Calculations on CuPdBiSe3 (P212121) with HSE06 yield a calculated E_gap of 1.16 eV.
Calculations on a (100)-oriented monoclinic Mo4W2Ta2Ti surface (C2/m, No. 12) (film thickness 19.2 Å) with HISS yield a calculated E_gap of 0.00 eV.
Calculations on monoclinic Ag5Pt (Pm, No. 6) with PBEsol yield a calculated E_gap of 0.00 eV.
Calculations on KCa2BiO5 (Immm) with HSE06 yield a calculated E_gap of 2.99 eV.
With WC, we obtain for tetragonal IrCrHf2 (P4/mmm, No. 123) a calculated E_gap of 0.00 eV.
With PBEsol, we obtain for a (100) film of BaMgIn3 (about 7 Å thick, with Tl for the outermost In) a calculated E_gap of 0.00 eV.
With HISS, we obtain for a (100)-oriented monoclinic Sn6AgAu2Pd3 surface (C2/m, No. 12) (film thickness 6.6 Å) a calculated E_gap of 0.00 eV.
Calculations on a (110)-oriented tetragonal Ni4Ru surface (I4/m, No. 87) (film thickness 7.9 Å) with r²SCAN+rVV10 yield a calculated E_gap of 0.00 eV.
With HSE06, we obtain for a (010)-oriented monoclinic ZnCd4Te5 surface (Cm, No. 8) (film thickness 9.0 Å) a calculated E_gap of 2.26 eV. As measured, bulk ZnCd4Te5 (alloy, F-43m) has a band gap of 1.57 eV (300 K, optical transmission cut-on).
With HSE06, we obtain for monoclinic Al2Mg2SrN4 (Cm, No. 8) a calculated E_gap of 3.73 eV.
With HSEsol, we obtain for the (11-20) surface of Y3Sc2 (R-3m) (3.4 Å film) a calculated E_gap of 0.00 eV.
Calculations on La3MnInS7 (P63) with B1WC (remark: not the ground state; doubtful) yield a calculated E_gap of 2.69 eV.